Computed values

SevenNet-0 (machine-learned potential) predicts that B2 TaRu has a formation energy of -0.35 eV/atom.
GGA-PBEsol gives TiO2(B) [C2/m] a volume of 11.8 Å³/atom. Experiment gives TiO2 (P42/mnm) a volume of 10.39 Å³/atom (300 K, diffraction).
PET-OMat-S (machine-learned potential) predicts that cubic zirconium(IV) oxide has a shear modulus (Hill average) of 104.5 GPa, a Young's modulus (Hill average) of 273.1 GPa, an elastic constant C11 of 519.0 GPa, an elastic constant C12 of 93.87 GPa, an elastic constant C44 of 62.14 GPa and a Poisson's ratio (Hill average) of 0.307. In the lab, it shows a Young's modulus of 210 GPa (cubic), a C11 of 410 GPa (cubic, single crystal, Y2O3-stabilised, 4-20 wt% Y2O3), a C12 of 110 GPa (cubic, single crystal), a C44 of 60 GPa (cubic, single crystal, Y2O3-stabilised, 4-20 wt% Y2O3) and a Poisson's ratio of 0.32 (cubic, ceramic, cubic form). In the lab, ZrO2 (monoclinic, P21/c) shows a shear modulus of 96 GPa (polycrystal, 298 K).
PBE+U predicts that KFeMo2O8 [P-3m1] has a net magnetic moment of 0.42 μB/atom.
GGA-PBEsol gives CdZnF4 [Cmmm] a shear modulus (Hill average) of 26.63 GPa, a Young's modulus (Hill average) of 73.37 GPa, a Poisson's ratio (Hill average) of 0.378, a longitudinal speed of sound in a polycrystal of 5.092 km/s and a transverse speed of sound in a polycrystal of 2.258 km/s.
PET-OMat-S (machine-learned potential) predicts that CuCoAl2 [P4/mmm] has a bulk modulus of 144 GPa.
rSCAN predicts that Mg3CdF8 [Cmmm] has a theoretical smallest direct gap of 6.088 eV.
GGA-PBEsol predicts that BaSrRuO4 [I4mm] (biaxially strained by -4.5% in the (001) plane) has a volume of 13.2 Å³/atom.
GW (G0W0@PBE) predicts that BeO [F-43m] has a theoretical smallest direct gap of 10.09 eV. Experimentally, BeO (wurtzite, P63mc) has a band gap of 10.5 eV (approximate value).
GGA-PBE gives BaCdBiF [P4/nmm] (-2% uniaxial deformation along [001]) (remark: doubtful: the gap is so narrow that the bands may be crossed or inverted) a theoretical smallest direct gap of 0.128 eV.
GGA-PBEsol gives AgLiCl2 [R-3m] (+1% uniaxial deformation along [0001]) (remark: without LO-TO splitting) a highest zone-center phonon frequency of 281 cm-1.
PBE+D3 predicts that wurtzite cadmium(II) selenide [P6_3mc] has a lowest optical phonon at the zone centre (negative if imaginary) of 27.41 cm⁻¹.